DFT results

According to HSE06, monoclinic Na<sub>2</sub>Cu<sub>2</sub>SnTe<sub>4</sub> [C2/m] has a volume per atom of 26.8 A^3/atom. At the r²SCAN level, tetragonal SrCuPtGe<sub>2</sub> [I-4m2] shows a volume per atom of 19.3 A^3/atom. According to r²SCAN, tetragonal La<sub>2</sub>PTe [P4/mmm] has a volume per atom of 31.1 A^3/atom. According to PET-MAD-S 1.6 (machine-learned potential), tetragonal gamma-LiAlO<sub>2</sub> has a volume per atom of 10.4 A^3/atom. Experimentally, it has a volume of 10.43 Å³/atom (345 K, diffraction). According to MACE-MPA-0 (machine-learned potential), RbAuO2 [Cmcm] has a volume per atom of 23.3 A^3/atom. When RbAuO2 (Cmcm) is measured, the volume is 20.89 Å³/atom (diffraction). At the r²SCAN level, cubic PdCu<sub>4</sub>Sn [F-43m] shows a volume per atom of 13.6 A^3/atom. At the HSE06 level, trigonal MoTaNbC<sub>3</sub> [P-3m1] shows a volume per atom of 10.7 A^3/atom. At the HSE06+D3 level, monoclinic AlBrI<sub>2</sub> [Cm] shows a volume per atom of 40.9 A^3/atom. According to PET-OMat-S (machine-learned potential), orthorhombic In<sub>4</sub>BP<sub>4</sub>Bi [Imm2] has a volume per atom of 25.0 A^3/atom. According to r²SCAN, MgCdZn2S4 [Cm] has a volume per atom of 21.7 A^3/atom. According to HSE06, Cd3BeSeTe3 [R3m] has a volume per atom of 30.4 A^3/atom. At the SCAN+rVV10 level, Mg8SeSTe6 [Pm] shows a volume per atom of 30.8 A^3/atom. At the MACE-MPA-0 (machine-learned potential) level, hexagonal Zr<sub>5</sub>Zn [P-62m] shows a volume per atom of 21.8 A^3/atom. At the r²SCAN level, rhombohedral ordered Ga<sub>0.8</sub>Al<sub>0.2</sub>P<sub>0.6</sub>As<sub>0.4</sub> [R3m] shows a volume per atom of 21.3 A^3/atom. At the r²SCAN level, rhombohedral AcRhH<sub>6</sub> [R-3m] shows a volume per atom of 10.1 A^3/atom. According to mBEEF, wurtzite BeS has a volume per atom of 14.4 A^3/atom. At the r²SCAN level, cubic Ba<sub>2</sub>GaVO<sub>6</sub> [Fm-3m] shows a volume per atom of 12.3 A^3/atom. At the HSE06 level, HfCo3Al2 [P4/mmm] shows a volume per atom of 12.5 A^3/atom. According to r²SCAN, trigonal BaCu<sub>2</sub>GeS<sub>4</sub> [P3<sub>1</sub>21] has a volume per atom of 21.6 A^3/atom. Measurements on BaCu2GeS4 (P31) find a volume of 21.65 Å³/atom (diffraction). At the SevenNet-0 (machine-learned potential) level, monoclinic ordered Mg<sub>0.2</sub>Zn<sub>0.8</sub>Se<sub>0.6</sub>Te<sub>0.4</sub> [Cm] shows a volume per atom of 26.6 A^3/atom. At the PBEsol level, tetragonal CaAg<sub>5</sub>In [I-4m2] shows a volume per atom of 19.6 A^3/atom. At the PBEsol level, trigonal Cd<sub>2</sub>Zn<sub>4</sub>S<sub>3</sub>Se<sub>3</sub> [P3m1] shows a volume per atom of 22.5 A^3/atom. At the r²SCAN+D3(BJ)-ATM level, trigonal ZnO [P3m1] shows a volume per atom of 11.7 A^3/atom. In experiments on ZnO (P63mc), the volume is 11.90 Å³/atom (293 K, diffraction). According to WC, orthorhombic Sr<sub>2</sub>PdO<sub>4</sub> [Cmmm] has a volume per atom of 16.6 A^3/atom.